When rhombohedral KNbO3 (+2% uniaxial deformation along [11-20]) is calculated with DFT (PBEsol) (remark: doubtful), the hole conductivity effective mass (directional harmonic mean) is 1.528 m_0.
We ran MACE-MPA-0 (machine-learned potential) on Ti2TaCo6Al3 (space group Pmm2, #25) (biaxially strained by +1% in the (001) plane) and found that its volume is 12.9 Å^3/atom.
When rock-salt ScS (space group Fm-3m) is calculated with DFT (PBEsol), the volume is 17.0 Å^3/atom. In the lab, it shows a volume of 17.23 Å³/atom (diffraction).
We ran DFT (PBEsol) on corundum-type In2O3 (space group R-3c) and found that its lattice constant a is 5.518 angstrom, its c-axis lattice parameter is 14.55 angstrom, its crystallographic density D_x is 7.209 g cm⁻³ and its mean NN distance is 2.133 angstrom. When it is measured, a = 5.49, c = 14.52 Å (corundum type) and the density is 7.31 g/cm³ (rhombohedral, calculated from the unit cell).
We ran DFT (PBEsol) on TiSiO4 (space group P-6m2, #187) (remark: doubtful: it includes the strain energy of another functional's geometry) and found that its E_f is -2.95 eV atom⁻¹.
When GaAlNP (space group Cm, #8) (biaxially strained by -1% in the (010) plane) is calculated with DFT (PBEsol) (remark: doubtful), the hole conductivity effective mass (directional harmonic mean) is 0.247 m_0.
When Sr2ZrSnO6 (space group P4mm, #99) is calculated with rigid-ion Morse (force field), the volume is 14.0 Å^3/atom.
When TiMoN2 (space group P-6m2, #187) is calculated with DFT (PBEsol), the E_f is -1.08 eV atom⁻¹.
We ran HSE06@PBE on a sheet of GeSe (+6% uniaxial strain along a shortest lattice vector, other dimensions held) and found that its CBM depth below vacuum is 3.59 eV.
We ran DFT-LDA on InB3N4 (space group P-6m2, #187) and found that its density of electronic states g(E) within roughly 0.2 eV on either side of the Fermi level is 0.076 states/eV per atom.
We ran GFN1-xTB (tight binding) on Ga3P2As (space group P3m1, #156) and found that its elastic tensor component C44 is 31.86 GPa, its Hill-averaged Poisson ratio is 0.270, its empirically estimated Vickers hardness is 5.338 GPa, its polycrystalline P-wave velocity is 5.185 km s⁻¹, its aggregate shear-wave velocity V_S is 2.911 km s⁻¹ and its Debye characteristic temperature from elastic data is 339.3 K.
When W2NbCN2 (space group P3m1, #156) is calculated with r2SCAN meta-GGA, the calculated energy gap is 0.00 eV.
When ordered Ga0.4Al0.6As (space group R3m, #160) is calculated with HSE06 hybrid DFT, the calculated energy gap is 1.98 eV.
When cubic CaTiO3 is calculated with r2SCAN meta-GGA, the volume is 11.5 Å^3/atom. As measured, CaTiO3 (Pnma) has a volume of 11.18 Å³/atom (298 K, diffraction).
We ran DFT (PBEsol) on Nb3RuCN2 (space group I4mm, #107) (at 2 GPa) and found that its density of electronic states g(E) within roughly 0.2 eV on either side of the Fermi level is 0.565 states/eV per atom.
We ran r2SCAN meta-GGA on NaCl-type CdS and found that its volume is 20.3 Å^3/atom. As measured, CdS (F-43m) has a volume of 24.81 Å³/atom (diffraction).
We ran AM05 on ZnTe and found that its calculated lowest direct bandgap is 1.288 eV. Experimentally, it has a band gap of 2.26 eV (298 K).
We ran Stillinger-Weber (force field) on Cd2HgZn3S6 (space group P3m1, #156) and found that its elastic tensor component C44 is 26.88 GPa.
We ran DFT (PBE) on ScMn4Ni5Sn5 (space group R3m, #160) and found that its lattice constant a is 4.200 angstrom and its c-axis lattice parameter is 51.42 angstrom.
We ran HSE06@PBE on 8H-SiC (biaxially strained by -1% in the (0001) plane) and found that its calculated lowest direct bandgap is 3.883 eV. In experiments on unstrained SiC (cubic, F-43m), the smallest direct gap is 6.0 eV (300 K).
When BiVS4 (space group P-6m2, #187) (+2.4% uniaxial deformation along [11-20]) is calculated with PBE+D3(BJ), the volume is 20.1 Å^3/atom.
We ran DFT (PBE) on Sc2AlN3 (space group P-3m1, #164) and found that its compression modulus is 211 GPa.
We ran HSE06@PBE on LiOH (space group P4/nmm, #129) (biaxially strained by +1% in the (001) plane) and found that its calculated energy gap is 6.18 eV.
When LiMgF3 (space group Cmcm, #63) is calculated with HSE06@PBE, the calculated lowest direct bandgap is 9.278 eV.
When InGaNAs (space group R3m, #160) ([0001], [1-100] shear strain component = +1.5%) is calculated with DFT (PBE), the strain energy per atom is 0.418 meV/atom and the τ_shear is 0.462 GPa.
We ran DFT (PBEsol) on In2Ga2As3Sb (space group Cm) (-3% biaxial strain in the (001) plane) and found that its volume is 25.9 Å^3/atom.
When PbCdH4 (space group P4/mmm) (at 4 GPa) is calculated with PET-OMAD-S (machine-learned potential), the volume is 11.3 Å^3/atom.
We ran PBE+D3(BJ) on VHfSSe3 (space group P3m1, #156) (+1% uniaxial deformation along [11-20]) and found that its density of electronic states g(E) within roughly 0.2 eV on either side of the Fermi level is 0.311 states/eV per atom, its spin polarization around the Fermi energy is 65.46 %, its largest atomic spin magnetic moment is 1.185 Bohr magnetons, its strain energy per atom is 0.647 meV/atom and its σ (uniaxial, tension positive) is 1.015 GPa.
When Pr2CuO4 (space group I4/mmm, #139) is calculated with rSCAN, the total magnetic moment per atom is 0.50 Bohr magnetons per atom.
We ran GW (G0W0@LDA) on cuprite Cu2O (+2% uniaxial deformation along [110]) and found that its calculated energy gap is 1.35 eV. In the lab, unstrained Cu2O (Pn-3m) shows a band gap of 2.17 eV (300 K, direct).
When TiTaVSi6 (space group P2, #3) is calculated with MACE-MPA-0 (machine-learned potential), the shear modulus (VRH average) is 138.2 GPa, the VRH Young's modulus is 336.2 GPa, the Hill-averaged Poisson ratio is 0.216, the polycrystalline P-wave velocity is 7.975 km s⁻¹, the aggregate shear-wave velocity V_S is 4.800 km s⁻¹ and the Debye characteristic temperature from elastic data is 659.1 K.
We ran DFT (PBE) on hexagonal Ni2In (space group P63/mmc, #194) and found that its volume is 14.1 Å^3/atom. In experiments on it, the volume is 13.56 Å³/atom (diffraction).